DFT results

formula & symmetry & case & theory & remark & calculated minimum vertical gap between the valence and conduction bands [eV] & experimental value \\
\hline
NaBrO3 & P213, no. 198 & - & r2SCAN0 & - & 7.68 & - \\
Sr2SnSe5 & P21212, no. 18 & - & r2SCANh & - & 1.97 & - \\
wolframite-type MgWO4 & P2/c, no. 13 & - & r2SCAN0 & - & 6.15 & band gap 4.06 eV (wolframite, monoclinic) \\
AuTeI & P21/c, no. 14 & - & BLYP & it relaxed far from the starting structure & 1.05 & optical gap 0.9 eV (approximate value, spectral reflectance) \\
rocksalt AgBr & - & - & r2SCANh & - & 3.85 & AgBr (phase not stated): smallest direct gap 4.44 eV (4.2 K, exciton peak plus binding energy, optical absorption) \\
GdFeO3 & Pnma & - & HSE06 hybrid DFT & - & 3.64 & band gap 2.18 eV (powder, UV-vis diffuse reflectance) \\
rock-salt LiCl & Fm-3m & on the r2SCAN structure & HLE17 & - & 7.80 & band gap 9.5 eV (approximate, exciton absorption not clearly separated, optical absorption) \\
CrCl2 & Pnnm, no. 58 & - & B3LYP & - & 4.19 & - \\